With OFR2, we obtain for CoCuAl2 (P4/mmm, tetragonal) (on the lattice of TiCuAl2) a net moment of 0.17 μB per atom. Calculations on Ni3In2Ge (P6/mmm, hexagonal) (on the lattice of Ni3In2Sn) with DFT (r2SCAN) yield a net moment of 0.11 μB per atom. With DFT (PBEsol), we obtain for TiCu3 (P4/mmm, tetragonal) (remark: doubtful) a net moment of 0.19 μB per atom. With DFT (r2SCAN), we obtain for MnVCo6Ga4 (C2/m) (remark: doubtful) a net moment of 0.59 μB per atom. Calculations on Ba3Fe2S6 (I4/mmm, tetragonal) with DFT (r2SCAN) (remark: not the ground state) yield a net moment of 0.83 μB per atom. With AM05, we obtain for Ba2RuInO6 (Fm-3m, cubic) (+1% biaxial strain in the (111) plane) (remark: not the ground state) a net moment of 0.30 μB per atom. Calculations on TiFe2Co2Au (Imm2, orthorhombic) (+1% biaxial strain in the (001) plane) with DFT (r2SCAN) (remark: doubtful) yield a net moment of 1.22 μB per atom. With DFT (r2SCAN), we obtain for Fe3Ge (Fm-3m) (remark: doubtful) a net moment of 1.80 μB per atom. In the lab, Fe3Ge (Fm-3m) shows a saturation moment per atom of 1.323 μB (saturation magnetisation).